First-principles data

## Cr3FeS4 (I-42m)
PBEsol+DMFT results
calculated bandgap energy: 0.00 eV

## ZrCoPtAl (F-43m), in the TiCoPtAl lattice
BLYP results
calculated bandgap energy: 0.00 eV

## C6H18Cl4P2Si (P21/c), under 1 GPa pressure
RS-DDH results
calculated bandgap energy: 7.08 eV

## In4SbSe3 (I4/mmm), +1% biaxial (001) strain at constant perpendicular cell length
DFT (LDA) results
calculated bandgap energy: 0.00 eV

## NiPt (Amm2), +0.5% uniaxial strain along [001]
DFT-r2SCAN results
calculated bandgap energy: 0.00 eV
measured: unstrained Pt0.5Ni0.5 (alloy, disordered fcc, Fm-3m): band gap 0 eV (a metal, no gap)

## Au2HgSiS2Se2 (Fmm2)
DFT-HSE06 results
calculated bandgap energy: 0.48 eV

## Nb7Co (Im-3m)
DFT-HSE06 results
calculated bandgap energy: 0.00 eV

## IrCu5 (R32)
r2SCAN+SOC results
calculated bandgap energy: 0.00 eV

## ordered ZnSi0.25Ge0.75O3 (Cm), (010)-plane biaxial strain: +3%
GW (G₀W₀@PBEsol) results
calculated bandgap energy: 5.21 eV

## wolframite-type GaTaO4 (P2/c), +2% biaxial strain in the (010) plane
DD-RSH-CAM results
calculated bandgap energy: 6.19 eV
measured: unstrained GaTaO4 (P2/c): band gap 4.61 eV (powder, diffuse reflectance)

## PbTi2SnO6 (Amm2)
MVS results
calculated bandgap energy: 1.45 eV

## BeAg2GeS4 (I-42m), in the BeAg2SnS4 lattice
DFT-HSE06 results
calculated bandgap energy: 1.70 eV